DFT results

Formula & Symmetry & System & Theory & Remark & Result & observed \\
\hline
inverse Heusler Fe$_{2}$CoSi & F-43m & - & HSE06+D3 & - & net magnetization 1.5 μB per atom & saturation moment per atom 1.3 μB (polycrystal, 1.8 K, SQUID magnetometry) \\
tetragonal In & I4/mmm & - & optB88-vdW & - & elastic stiffness constant C$_{33}$ 37.9 GPa; elastic stiffness constant C$_{44}$ 4.8 GPa; elastic stiffness constant C$_{66}$ 3.7 GPa & C33 44.4 GPa (single crystal, 293 K), C44 6.55 GPa (single crystal, 293 K), C66 12.2 GPa (tetragonal, single crystal, 300 K, adiabatic) \\
L12 NbRh$_{3}$ & - & - & HSE06+D3 & - & heat of formation -0.7 eV/atom & - \\
wurtzite CdS & P63mc & - & r²SCAN+D4 & the highest polar mode's & TO(Γ) frequency 236 cm-1 & zone-centre TO phonon 244 cm⁻¹ \\
rock-salt KBr & Fm-3m & - & DFT (r2SCAN) & - & volume per atom 36 Å³/atom & volume 35.94 Å³/atom (diffraction) \\
inverse spinel MgIn$_{2}$S$_{4}$ & Imma & structure relaxed at the r²SCAN level & G₀W₀@r²SCAN & - & calculated bandgap energy 2.3 eV & - \\
matlockite-type BaClF & - & - & optB86b-vdW & - & volume per atom 23 Å³/atom & volume 23.25 Å³/atom (diffraction) \\
Ca4GdO(BO3)3 & Cm & - & rev-vdW-DF2 & - & lattice constant a 8.080 angstrom; unit-cell parameter b 16.033 angstrom; cell parameter along the c axis 3.547 angstrom; β 101.17 ° & a = 8.105, b = 16.032, c = 3.56 Å (295 K, powder XRD, on the paper's own axes) \\
monoclinic Li$_{3}$NiCoMnO$_{6}$ & C2 & - & PBE+D3 & without LO-TO splitting & highest phonon wavenumber at q = 0 (without LO–TO splitting) 579 cm-1 & - \\
zinc-blende HgSe & F-43m & - & r²SCAN0 & - & calculated direct band gap 0.53 eV & band gap 0.0 eV (zero-gap material) \\
sperrylite (PtAs$_{2}$) & - & - & rev-vdW-DF2 & - & v$_{L}$ 4.95 km/s; transverse elastic wave velocity 2.88 km/s; Debye temperature θ$_{D}$ 358 K & Debye temperature 325 K (approximate) \\
hexagonal Sc$_{5}$Pb$_{3}$ & P6$_{3}$/mcm & - & HSEsol & - & volume per atom 23 Å³/atom & volume 23.90 Å³/atom (diffraction) \\
Dy4GaSbS9 & Aea2 & - & PBE0 & - & heat of formation -1.8 eV/atom & - \\
tetragonal PtS & P4$_{2}$/mmc & - & BLYP & - & volume per atom 20 Å³/atom & volume 18.36 Å³/atom (diffraction) \\
tetragonal IrO$_{2}$ & P4$_{2}$/mnm & - & optB86b-vdW & - & lattice constant a 4.499 angstrom; cell parameter along the c axis 3.176 angstrom & a = 4.499, c = 3.153 Å (rutile, 300 K, synchrotron powder XRD) \\
kamiokite (Fe$_{2}$Mo$_{3}$O$_{8}$) & - & based on the r²SCAN + U crystal structure & PBE0 & - & calculated bandgap energy 2.7 eV & band gap 1.0 eV (polar hexagonal A2Mo3O8 (kamiokite type), single crystal, optical transmittance) \\
olivine Co$_{2}$SiO$_{4}$ & - & - & HSEsol & - & heat of formation -2.1 eV/atom & formation enthalpy -1398.7 kJ/mol (orthorhombic, 298 K) \\
antigorite m = 17 (Mg$_{48}$Si$_{34}$O$_{85}$(OH)$_{62}$) & - & - & revPBE & - & elastic stiffness constant C$_{33}$ 179 GPa; elastic stiffness constant C$_{44}$ 60.9 GPa; elastic stiffness constant C$_{66}$ 12.8 GPa & - \\
hcp CrH & - & - & revPBE+D3 & - & volume per atom 6 Å³/atom & - \\
spinel CdCr$_{2}$O$_{4}$ & Fd-3m & - & HSEsol & - & highest Γ phonon frequency (with NAC) 719 cm-1 & - \\
hexagonal Zr$_{5}$Ge$_{3}$ & P6$_{3}$/mcm & - & r²SCAN-L & - & lattice constant a 8.085 angstrom; cell parameter along the c axis 5.619 angstrom & a = 7.993, c = 5.597 Å (Mn5Si3 type) \\
orthorhombic SrZrO$_{3}$ & Pnma & - & r²SCAN+D4 & - & heat of formation -3.6 eV/atom & formation enthalpy -1778.2 kJ/mol (298 K) \\
Na2Te & Fm-3m & on the r2SCAN+rVV10 structure & r²SCAN0 & - & calculated direct band gap 3.89 eV & - \\
Y2C electride & R-3m & - & MS2 & - & lattice constant a 3.609 angstrom; cell parameter along the c axis 18.262 angstrom & a = 3.617, c = 17.96 Å (anti-CdCl2 type) \\